First-principles data

compound  symmetry  case  method  remark  result  experiment
RuTa3  No. 123  -  LDA  -  density of states N(E) averaged over approximately E_F ± 0.2 eV 0.464 states/eV per atom; average band velocity magnitude at E_F 5.357 10⁵ m/s  -
Sn2Cd2S3Se  No. 8  -  PBEsol  -  lowest q = 0 optical phonon frequency ν_opt (minus sign if imaginary) 56.99 cm^-1  -
InAuRb2Br4  No. 10  -  r2SCAN  -  calculated density 4.253 g cm⁻³; average nearest-neighbor distance 2.887 Å; lattice parameter along the a axis 7.592 Å; length of lattice vector b 5.118 Å; c lattice constant 8.307 Å; interaxial angle β in the conventional cell 104.0 deg  -
InZnAgSe3  No. 1  -  r2SCAN  -  maximum phonon frequency at Γ (simulation cell) 229.3 cm^-1  -
Sc2AuGa3  P3m1  -  MACE-MPA-0 (machine-learned potential)  -  lowest q = 0 optical phonon frequency ν_opt (minus sign if imaginary) 85.90 cm^-1  -
Sn3MgO4  No. 63  -  r2SCAN  -  theoretical energy band gap 0.0 eV  -
Pt2ZrS5Se  No. 156  -  LDA  doubtful: it includes the strain energy of another functional's geometry  formation enthalpy -0.9 eV atom⁻¹  -
SnZnCuRu  No. 216  -  HSE06  -  density of states N(E) averaged over approximately E_F ± 0.2 eV 0.417 states/eV per atom; average band velocity magnitude at E_F 7.465 10⁵ m/s; isotropic Poisson ratio (VRH) 0.427  -
BaPtSnSi2  I4mm  -  HSE06  -  formation enthalpy -0.6 eV atom⁻¹  -
ZrS2  P63mc  -  rev-vdW-DF2  -  mean atomic volume 23 A^3/atom  -
Al2PtCa  No. 160  -  r2SCAN  -  calculated density 5.596 g cm⁻³; average nearest-neighbor distance 2.647 Å; lattice parameter along the a axis 4.329 Å; c lattice constant 15.86 Å; average nearest-neighbor distance at the 11-coordinate Ca site 3.269 Å  -
NaRb2AsBr2Cl4  No. 139  in the Cs2NaAsBr2Cl4 lattice  PBEsol  without LO-TO splitting  top zone-centre optical mode 258 cm^-1  -
zinc blende mercury sulfide  -  +2% equibiaxial strain in (001)  PET-OMAD-S+D3(BJ) (machine-learned potential)  -  energy relative to the unstrained structure 1.629 meV atom⁻¹; mean in-plane stress σ_∥ (positive = tensile) 0.523 GPa  -
3C-SiC  F-43m  -  PET-OMat-S (machine-learned potential)  -  mean atomic volume 10 A^3/atom  volume 10.35 Å³/atom (diffraction)
ScErO2  No. 166  -  MS-B86bl  -  formation enthalpy -2.8 eV atom⁻¹  -
potassium bismuth sulfide  No. 164  -  PBEsol  -  onset of the high-absorption region (α ≥ 10/μm) 2.227 eV; reflectance (589 nm) 35.08 %; refractive index at 589 nm 3.887; k at 589 nm 0.256; refractive index at 193 nm 0.929; k at 193 nm 1.097  -
Nb4SiCN2  No. 25  -  rMS-RPBEl  -  formation enthalpy -0.3 eV atom⁻¹  -
Au2Nb3Hf3  No. 155  -  PBEsol  -  compression modulus 171 GPa  -
AlZnAsS  No. 160  +2% equibiaxial strain in (10-10)  PET-MAD-S 1.6 (machine-learned potential)  -  mean atomic volume 22 A^3/atom  -
Zn3Se2Te  No. 119  -  vdW-DF-C09  -  mean atomic volume 25 A^3/atom  -
SnGe3SeTe3  No. 6  -  r2SCAN+rVV10  -  smallest first-neighbour distance of germanium 2.516 Å; d_max from Ge to its first coordination shell 2.792 Å  -
Au2BaGeTe4  No. 23  -  HSE06  without LO-TO splitting  top zone-centre optical mode 232 cm^-1  -
silicon diselenide  No. 122  in the SiS2 lattice  HSE06  -  theoretical energy band gap 2.5 eV  unstrained SiSe2 (phase not stated): band gap 2.4 eV
K2RbH3  No. 71  -  PET-MAD-S 1.6 (machine-learned potential)  -  formation enthalpy -0.2 eV atom⁻¹  -